We ran WC on a neutral In interstitial in In3P2As (Pm) (24-atom cell, from the pure elements) (remark: doubtful: it includes the strain energy of another functional's geometry) and found that its formation energy is 3.09 eV. When a neutral missing Zn atom (site 2 of 3) in tetragonal Ba<sub>2</sub>Au<sub>3</sub>Zn<sub>4</sub>Al (P-4m2) (40-site supercell, all Δμ = 0 relative to the elemental phases) is calculated with DFT (PBEsol), the formation energy is 0.80 eV. We ran r2SCAN+rVV10 on CaY2Ru (P4/mmm) and found that its average DOS within approximately ±0.2 eV of the Fermi level is 0.643 states/eV per atom. We ran DFT (PBEsol) on triclinic La<sub>7</sub>Pt<sub>28</sub>Al<sub>19</sub>Sn<sub>2</sub> (P-1) (intermediate pair) and found that its average DOS within approximately ±0.4 eV of the Fermi level is 0.318 states/eV per atom and its defect–defect interaction energy (negative if attractive) is -0.042 eV. When Cs2TaBr6 (P-3m1) is calculated with WC, the average DOS within approximately ±0.2 eV of the Fermi level is 0.980 states/eV per atom, the shear modulus (VRH average) is 6.98 GPa, the polycrystalline Young's modulus (Hill) is 17.84 GPa, the elastic stiffness c11 is 32.70 GPa, the elastic stiffness c12 is 10.95 GPa and the elastic stiffness c13 is 4.53 GPa. We ran SevenNet-0 (machine-learned potential) on neutral Cr on the Pd site (next to 4 Cr and 8 Pd) in tetragonal VCrPd<sub>6</sub> (P4/mmm) (32-site supercell, all Δμ = 0 relative to the elemental phases) and found that its formation energy is 0.76 eV. When a thin (001)-oriented layer of ScNiAl<sub>2</sub> (thickness of about 13 Å, with substitution of the outermost Al by Sn) is calculated with r2SCAN meta-GGA, the vacuum work function is 4.60 eV. We ran r2SCAN+D3(BJ) on a two-dimensional (2D) nanosheet of monoclinic NbTi<sub>2</sub>SnS<sub>8</sub> (C2) (1L nanosheet) and found that its ⟨d<sub>NN</sub>⟩ is 2.416 Å, its z<sub>max</sub> − z<sub>min</sub> of the atomic positions is 2.869 Å, its unit-cell parameter a is 6.093 Å and its length of lattice vector b is 7.059 Å. When a (110)-oriented tetragonal CoPt<sub>3</sub> surface (P4/mmm) (film thickness 3.8 Å) is calculated with PBEsol+DMFT, the theoretical E<sub>gap</sub> is 0.00 eV. When a Ge dopant on a Si site in orthorhombic PuSi (Pnma) (25% Ge substitution) is calculated with DFT (PBEsol), the spin polarization around the Fermi energy is 82.96 %, the net spin magnetization integrated over the cell is 23.03 Bohr magnetons and the max. atomic spin moment m<sub>s</sub> is 4.957 Bohr magnetons. When a (11-20)-oriented rhombohedral LaAuO surface (R-3m) (film thickness 6.1 Å) is calculated with r2SCAN+D3(BJ)-ATM, the surface energy is 0.88 J/m^2. We ran r2SCAN+SOC on tetragonal Ba<sub>2</sub>GaAl<sub>4</sub>Si<sub>3</sub> (P-4m2) (remark: doubtful) and found that its average DOS within approximately ±0.4 eV of the Fermi level is 0.304 states/eV per atom. We ran HSE06 hybrid DFT on Hf5NbRu4 (P4/mmm) (remark: doubtful: it includes the strain energy of another functional's geometry) and found that its enthalpy of formation is -0.78 eV atom⁻¹. When a Si dopant on a C site (next to 3 Ta and 3 Ti) in trigonal TiTa<sub>5</sub>Al<sub>2</sub>C<sub>4</sub> (P-3m1) (25% Si substitution) is calculated with r2SCAN meta-GGA, the average DOS within approximately ±0.4 eV of the Fermi level is 0.359 states/eV per atom. When a (110)-oriented tetragonal Y<sub>2</sub>ScAg surface (P4/mmm) (film thickness 7.4 Å) is calculated with r2SCAN meta-GGA, the surface energy is 0.99 J/m^2. When a (010)-oriented monoclinic HfSnO<sub>4</sub> surface (P2/c) (film thickness 11.5 Å) is calculated with HISS, the theoretical smallest valence-to-conduction band gap at the same k-point is 5.466 eV. When a (010)-oriented monoclinic Ag<sub>2</sub>InSe<sub>2</sub>S surface (Cc) (film thickness 12.5 Å) is calculated with HSE06 hybrid DFT, the theoretical E<sub>gap</sub> is 0.00 eV. We ran HSE06 hybrid DFT on an Au dopant on an Ag site (next to 10 Ag and 2 Pd) in trigonal Pd<sub>2</sub>Ag<sub>7</sub> (P-31m) (sublattice concentration 1/21) (remark: doubtful) and found that its average DOS within approximately ±0.4 eV of the Fermi level is 0.274 states/eV per atom. When a (100)-oriented orthorhombic ZrMoO<sub>4</sub> surface (Cmmm) (film thickness 13.4 Å) is calculated with DFT (PBEsol), the average DOS within approximately ±0.2 eV of the Fermi level is 0.350 states/eV per atom, the spin polarization around the Fermi energy is 93.07 % and the max. atomic spin moment m<sub>s</sub> is 1.185 Bohr magnetons. We ran MACE-MPA-0 (machine-learned potential) on a (10-10)-oriented hexagonal Ir<sub>5</sub>Co surface (P-62m) (film thickness 16.1 Å) (remark: not the ground state) and found that its surface energy is 2.83 J/m^2. We ran BLYP+D3(BJ) on tetragonal Mg<sub>3</sub>Hg<sub>2</sub>Se<sub>5</sub> (I-4m2) (remark: doubtful: it includes the strain energy of another functional's geometry) and found that its enthalpy of formation is -0.95 eV atom⁻¹. We ran r2SCAN meta-GGA on tetragonal Zr<sub>2</sub>FePtAs<sub>2</sub> (I-42d) and found that its conduction-band effective mass is 0.34 m0. In experiments on SnTe (Fm-3m), the volume is 31.45 Å³/atom (diffraction). We ran r2SCAN+rVV10 on SnTe (Pnma) and found that its mean atomic volume is 32.4 Å3/atom. When an Al dopant on an In site (site 1 of 3) in trigonal In<sub>3</sub>Ga<sub>3</sub>As<sub>2</sub>Sb<sub>4</sub> (P3m1) (sublattice concentration 1/9) is calculated with HSE06 hybrid DFT, the theoretical occupied-unoccupied gap is 0.088 eV.